Calculated properties

orthorhombic NiCuIr (space group Imma), P = 4.5 GPa by AM05 => net spin moment 0.2 Bohr magnetons per atom
monoclinic Y5Ge2O12 (space group C2/m) by DFT (PBEsol) => volume 13 Å3/atom
SnMgSSe, two-dimensional structure, +2.25% in-plane biaxial strain by r2SCAN meta-GGA (remark: without LO-TO splitting) => ω_max(Γ) 403 cm^-1
AuNi4Cu4In3 (space group P3m1), at 3 GPa by PET-OMat-S (machine-learned potential) => volume 14 Å3/atom
tetragonal MgCu2TiS4 (space group I-4) by TASK => calculated band gap 1.3 eV
cubic Nb8Ti3AlMo4 (space group Pm-3m) by DFT-LDA => near-Fermi-level density of states (DOS, window half-width ≈ 0.4 eV) 1.161 states/eV per atom
orthorhombic W2RuCo5 (space group Amm2), +3% uniaxial deformation along [010], cell otherwise fixed by PET-OMat-S (machine-learned potential) => E(ε) − E(0) 13.81 meV atom⁻¹, uniaxial tensile stress (negative in compression) 11.74 GPa
hexagonal MoFe3 (space group P63/mmc) by PBEsol+SOC => net spin moment 0.3 Bohr magnetons per atom
trigonal CsRbMgCrH6 (space group P3m1), in the ferromagnetic phase by DFT (PBEsol) => formation energy from the elements -0.2 eV atom⁻¹
orthorhombic NbRuIrCu (space group Pmmm), -1.2% (001) biaxial strain by vdW-DF => volume 15 Å3/atom
monoclinic Zr2Nb3Te4 (space group Cm) by r2SCAN meta-GGA => calculated band gap 0.0 eV
tetragonal Ba2AuIn7 (space group P-4m2) by MS0 (remark: doubtful) => near-Fermi-level density of states (DOS, window half-width ≈ 0.2 eV) 0.331 states/eV per atom
SrLi6Zn4 (space group P-6m2), on the lattice of SrMg6Zn4 by HISS => near-Fermi-level density of states (DOS, window half-width ≈ 0.4 eV) 0.408 states/eV per atom
Fe2CoAlC (space group P4/mmm) by rev-vdW-DF2+SOC => net spin moment 0.3 Bohr magnetons per atom
BeCd5S2Te4 (space group P3m1) by TASK => calculated lowest direct band-gap energy E_dir 1.466 eV
trigonal HfMn3Ga8 (space group P3m1), P = 3 GPa by BLYP => near-Fermi-level density of states (DOS, window half-width ≈ 0.4 eV) 0.483 states/eV per atom, DOS spin polarization near E_F -5.00 %, largest local spin magnetic moment μ_spin 3.487 μB
monoclinic strontium peroxide (space group C2/c), shear strain of +2.25% between the [010] and [001] directions by MS-B86bl => calculated band gap 3.7 eV
orthorhombic Ga2SeTe2 (space group Imm2) by HSE06 hybrid DFT (remark: doubtful) => harmonic average of the effective mass of holes over crystal directions 0.421 m_0
orthorhombic Cu3InSn3Bi (space group Pmm2) by mBEEF (remark: doubtful: the k-mesh, or the interpolation on it, may be too coarse) => near-Fermi-level density of states (DOS, window half-width ≈ 0.2 eV) 0.344 states/eV per atom
Au6Si (space group R-3) by HSE06 hybrid DFT => calculated band gap 0.0 eV
InSbS2 (space group R3m) by DFT-LDA => formation energy from the elements -0.4 eV atom⁻¹
tetragonal Mo2Co (space group I4/mcm) by r2SCAN meta-GGA => crystal density 10.02 g cm⁻³, average distance from each atom to its closest neighbor 2.479 Å, lattice constant a 5.909 Å, c lattice constant 4.763 Å, ⟨d_NN⟩ (Mo site, 15-fold coordination) 2.874 Å
rhombohedral ordered Mg0.5Zn0.5In2Se4 (space group R3m) by HSE06 hybrid DFT => calculated band gap 0.8 eV
PbTe (space group P63/mmc) by DFT (PBEsol) => volume 34 Å3/atom; vs lab value: PbTe (Fm-3m): volume 33.73 Å³/atom (diffraction)